Formula  Space group  Functional  Remark  Result  measured
Ce4La2O11  C2/m  HSE06  -  theoretical Eg (direct) 3.28 eV  -
Bi2Sr4O  I4/mmm  HSE06  -  theoretical Eg (direct) 1.62 eV  -
SrRuO4  P-6  HSE06  -  theoretical Eg (direct) 2.73 eV  -
Be11CuSe12  Fdd2  r²SCANh  -  theoretical Eg (direct) 0.71 eV; density ρ 3.89 g/cm³; E_compound − E_competing phases 336 meV per atom  -
InYTe2  R-3m  HSE06  -  theoretical Eg (direct) 1.37 eV; theoretical electronic band gap Eg with SOC included 0.34 eV  -
barium platinate (BaPtO3)  Pbca  HSE06  -  theoretical Eg (direct) 3.77 eV  -
InHgMgCuTe4  I-4  HSE06  -  theoretical Eg (direct) 1.27 eV; theoretical electronic band gap Eg with SOC included 1.01 eV; density ρ 5.84 g/cm³; E_compound − E_competing phases 12 meV per atom  -
ZnHfO3  R3c  HSE06  -  theoretical Eg (direct) 5.34 eV; density ρ 8.36 g/cm³  -
BiPb2KSe4  C2/m  r²SCAN+rVV10  -  theoretical Eg (direct) 1.15 eV  -
W3Cr2O12  Pbcn  HSE06  -  theoretical Eg (direct) 4.65 eV  -
MgSiF6  Fm-3m  HSE06  -  theoretical Eg (direct) 10.02 eV  -
ordered Sc0.5Al0.5N  R-3m  HSE06  -  theoretical Eg (direct) 3.88 eV  -
Y4C3  I-43d  r²SCANh  -  theoretical Eg (direct) 1.24 eV; theoretical electronic band gap Eg with SOC included 1.23 eV; density ρ 5.33 g/cm³; E_compound − E_competing phases 48 meV per atom  -
Sn2TeI2  P21/m  HSE06  -  theoretical Eg (direct) 1.52 eV  -
ThCu2I6  C2/m  HSE06  -  theoretical Eg (direct) 3.22 eV; theoretical electronic band gap Eg with SOC included 2.97 eV  -
La3Si6N11  P4bm  HSE06  -  theoretical Eg (direct) 4.35 eV; density ρ 4.89 g/cm³; E_compound − E_competing phases -35 meV per atom  -
Cd5S5HCl  Pm  HSE06+D3  -  theoretical Eg (direct) 2.47 eV; theoretical electronic band gap Eg with SOC included 2.45 eV; density ρ 4.46 g/cm³; E_compound − E_competing phases 22 meV per atom  -
Al2InBeAsSe4  P1  HSE06  -  theoretical Eg (direct) 2.95 eV; theoretical electronic band gap Eg with SOC included 2.85 eV  -
PdBaSe  P213  HSE06  -  theoretical Eg (direct) 1.67 eV; theoretical electronic band gap Eg with SOC included 1.15 eV  -
CuNd3O6  P2/m  HSE06  4f levels left out  theoretical Eg (direct) 2.54 eV  -
bismuth oxide (Bi2O3)  P21212  r²SCANh  -  theoretical Eg (direct) 3.33 eV; density ρ 8.60 g/cm³; E_compound − E_competing phases 34 meV per atom  Bi2O3 (bismite, P21/c): density = 9 g/cm³; Bi2O3 (β, tetragonal, P-421c): band gap = 2.58 eV
Cu2Pb5Sr2S8  P-1  HSE06  -  theoretical Eg (direct) 1.86 eV  -
copper(I) vanadate (Cu3VO4)  Pnma  r²SCAN+U  -  theoretical Eg (direct) 0.81 eV  Cu3VO4 (I-42m): optical gap = 1.17 eV (roughly, at an unstated temperature, by diffuse reflectance, on a powder)
WSn2PbSe5  Pc  HSE06+D3  -  theoretical Eg (direct) 1.01 eV; theoretical electronic band gap Eg with SOC included 0.69 eV; density ρ 7.89 g/cm³; E_compound − E_competing phases 42 meV per atom  -
NaBTeO5  Pna21  HSE06  -  theoretical Eg (direct) 4.42 eV  -
Ba3Li2H4OCl2  I4/mmm  HSE06  -  theoretical Eg (direct) 3.99 eV  -
chalcopyrite MgSnAs2  I-42d  HSE06+D3  -  theoretical Eg (direct) 1.47 eV; density ρ 4.60 g/cm³; E_compound − E_competing phases 19 meV per atom  -
Cs2SH2Se  P42/m  HSE06  -  theoretical Eg (direct) 4.27 eV; theoretical electronic band gap Eg with SOC included 4.24 eV  -
LiAsTeO6  P321  HSE06  -  theoretical Eg (direct) 3.78 eV; theoretical electronic band gap Eg with SOC included 3.70 eV  -
GaLiCs2As2  Ibam  HSE06  -  theoretical Eg (direct) 1.80 eV; theoretical electronic band gap Eg with SOC included 1.66 eV  -
Ni4Hf3Sb4  I-42m  HSE06  -  theoretical Eg (direct) 1.29 eV  -
Zn3Ga10As4Te12  P-43n  HSE06  -  theoretical Eg (direct) 1.21 eV  -